1. Pd2GeIn (space group C222, no. 21), at 10 GPa: PET-MAD-S 1.6 (machine-learned potential) V/N 16.0 A^3/atom
2. HfPtS4 (space group P2/m, no. 10), +1.6% biaxial strain in the (100) plane: PET-OMat-S+D3(BJ) (machine-learned potential) V/N 20.2 A^3/atom
3. Au4InBi (space group R3, no. 146), +1.5% uniaxial strain along [0001]: PET-MAD-S 1.6 (machine-learned potential) V/N 21.0 A^3/atom
4. hexagonal nickel monotelluride, -1.5% biaxial strain in the (0001) plane: SevenNet-l3i5 (machine-learned potential) strain-induced change in total energy 4.173 meV atom⁻¹, mean in-plane normal stress in the tension-positive convention -2.436 GPa
5. MgReSbBi (space group I4/mmm, no. 139): DFT (PBEsol) density 10.13 g/cm³, average nearest-neighbor distance 2.908 Å, unit cell dimension a 4.296 Å, lattice constant c 19.23 Å, mean bond length between the Mg site and its 12 nearest neighbours 3.171 Å
6. palladium: optB88-vdW elastic stiffness c44 62.89 GPa; vs measured: C44 = 71.37 GPa (single crystal, 293 K, ultrasonic)
7. VN (space group Fm-3m): DFT (PBEsol) V/N 8.4 A^3/atom; vs measured: volume = 8.79 Å³/atom (diffraction)
8. Zn2SnGeO6 (space group R3, no. 146), -0.8% biaxial strain in the (0001) plane: vdW-DF-cx CBM effective mass 0.21 m0
9. Sc2TaNbO8 (space group Immm): DFT (PBE) V/N 12.1 A^3/atom
10. ScNbSn2F6 (space group Amm2): rVV10 V/N 16.5 A^3/atom
11. Na3SI (space group R3m, no. 160): DFT (PBE) orientationally averaged electronic relative permittivity εr,∞ 3.409, orientationally averaged refractive index in the long-wavelength limit 1.846, double refraction (ne − no) 0.000
12. ScInAl2N4 (space group I-4, no. 82): DFT (PBE) shear modulus (VRH average) 71.54 GPa, Young's modulus E in the Hill approximation 186.6 GPa, elastic stiffness c11 223.7 GPa, elastic stiffness c12 129.3 GPa, elastic stiffness c13 133.0 GPa